Calculated properties

PBE0@PBE predicts that zinc silicon nitride (P3m1) (+2.25% (0001) biaxial strain, out-of-plane dimension fixed) has a calculated bandgap of 2.52 eV.
GGA-PBEsol predicts that NiPtAg6Cu8 (Pm) (-2.4% biaxial strain parallel to (010)) has a calculated bandgap of 0.00 eV.
DFT-LDA gives a freestanding sheet of copper(II) telluride a calculated bandgap of 0.00 eV.
In the lab, unstrained ScN (rock salt, Fm-3m) shows a band gap of 1.2 eV (ARPES). r²SCAN gives ScN (P63mc) (on the lattice of InN) a calculated bandgap of 3.20 eV.
GW (G₀W₀@PBE) predicts that VIrSi (F-43m) has a calculated bandgap of 0.67 eV.
Measurements on GaN (2H, P63mc) at ambient pressure find a band gap of 3.39 eV (300 K). HSE06@PBE gives gallium(III) nitride (P63/mmc) (under 1.5 GPa) a calculated bandgap of 2.29 eV.
WC predicts that BaSrHf2O6 (Fm-3m) has a calculated bandgap of 3.57 eV.
HSE06@PBE gives ordered Ga0.5Al0.5As (R3m) (at the lattice parameters of GaAlP2) a calculated bandgap of 1.92 eV.
r2SCAN+rVV10 predicts that PbSi4C3Ge2 (R3m) has a calculated bandgap of 0.00 eV.
rev-vdW-DF2 predicts that ZrSi3C2Ge2 (R3m) has a calculated bandgap of 0.00 eV.
vdW-DF-cx predicts that delta-zinc dichloride ([010] axis strained uniaxially by -2.4%) has a calculated bandgap of 4.45 eV.
DFT-LDA predicts that Sc2AlIn3N6 (P1) (+0.75% biaxial strain parallel to (010)) has a calculated bandgap of 1.62 eV.
DFT-LDA gives ZrSiCSn (P3m1) a calculated bandgap of 0.00 eV.
HSE03 gives RbMg4ScAs4 (P2/m) (+3% biaxial strain parallel to (001)) a calculated bandgap of 0.94 eV.
In experiments on ZnO (wurtzite, P63mc) at ambient pressure, the band gap is 3.37 eV (bulk). DFT-LDA gives zincite (zinc(II) oxide) (under 5 GPa) a calculated bandgap of 0.78 eV.
r2SCAN0 gives NiZnTi2O6 (R3) (-3% uniaxial strain along [1-100]) a calculated bandgap of 5.37 eV.